{"compound": "ZnCdMg2O4", "space_group": "P4/mmm", "system": "at 12 gigapascals", "method": "PET-MAD-S 1.6 (machine-learned potential)", "remark": "without LO-TO splitting", "highest Γ-point phonon frequency [cm^-1]": 644}
{"compound": "Mo3WNb3", "space_group": "R3m", "system": "+1% (0001) biaxial strain", "method": "DFT (r2SCAN)", "DOS within ~0.2 eV of EF [states/eV per atom]": 0.755, "ΔE vs. the undeformed cell [meV per atom]": 3.319, "average in-plane stress (tensile positive) [GPa]": 3.474}
{"compound": "Ti2HfO6", "space_group": "C2", "method": "DFT (PBEsol)", "unit cell dimension a [Å]": 10.27, "lattice constant b [Å]": 5.726, "length of lattice vector c [Å]": 6.385, "calculated density [g cm⁻³]": 3.275, "average nearest-neighbour interatomic distance [Å]": 1.821, "β (conventional cell) [deg]": 90.91}
{"compound": "IrLaSi3", "space_group": "I4mm", "system": "-0.75% (110) biaxial strain", "method": "AM05", "V/N [Å³ per atom]": 18, "experiment": "unstrained IrLaSi3 (I4mm): volume 17.99 Å³/atom (diffraction)"}
{"compound": "V2TiWO8", "space_group": "C2/m", "system": "uniaxial strain ∥ [100]: +4.5%", "method": "LAK", "net magnetic moment μ [Bohr magnetons per atom]": 0.3}
{"compound": "Ni6BSi2", "space_group": "P-62m", "method": "DFT (PBE)", "Fermi-level density of states [states/eV per atom]": 0.457}
{"compound": "MgZnO2", "space_group": "R3m", "method": "DFT-LDA", "remark": "doubtful: it includes the strain energy of another functional's geometry", "E_f [eV/atom]": -2.3}
{"compound": "Sn3PbO4", "system": "nanosheet, uniaxial Δa/a0 = -1.2%, with a the shortest lattice vector", "method": "HSE06@PBE", "calculated lowest direct band-gap energy E_dir [eV]": 3.623}
{"compound": "rutile MgF2", "space_group": "P42/mnm", "method": "DFT (r2SCAN)", "electron effective mass m* [mₑ]": 0.53}
{"compound": "ordered Hf0.25Zr0.75S2", "space_group": "P-43m", "method": "MACE-MPA-0 (machine-learned potential)", "V/N [Å³ per atom]": 21}
{"compound": "Sb2Se2Te", "system": "nanosheet, εyy = +2.25%, other strain components zero, y in-plane and ⊥ shortest lattice vector", "method": "HSE06@PBE", "calculated energy gap [eV]": 1.1}
{"compound": "Al4YTb", "space_group": "P6/mmm", "method": "DFT (PBEsol)", "unit cell dimension a [Å]": 4.522, "length of lattice vector c [Å]": 6.921, "calculated density [g cm⁻³]": 4.820, "average nearest-neighbour interatomic distance [Å]": 2.784, "min. Tb–1NN distance [Å]": 3.126, "longest Tb–neighbour distance in the first coordination sphere [Å]": 3.461}
{"compound": "tetragonal TiPbO3", "system": "+1.6% strain along [110], no Poisson relaxation", "method": "DFT (r2SCAN)", "softest optical mode frequency at q = 0 (negative if unstable) [cm^-1]": 90.95}
{"compound": "SnGe2Te3", "space_group": "P1", "method": "PET-OMat-S (machine-learned potential)", "V/N [Å³ per atom]": 30}
{"compound": "hexagonal-diamond Ge", "space_group": "P63/mmc", "system": "started as lonsdaleite", "method": "DFT (r2SCAN)", "V/N [Å³ per atom]": 23, "experiment": "Ge (Fd-3m): volume 22.64 Å³/atom (298 K, diffraction)"}
{"compound": "PbSb2Te4", "space_group": "R-3m", "method": "DFT-LDA", "V/N [Å³ per atom]": 32}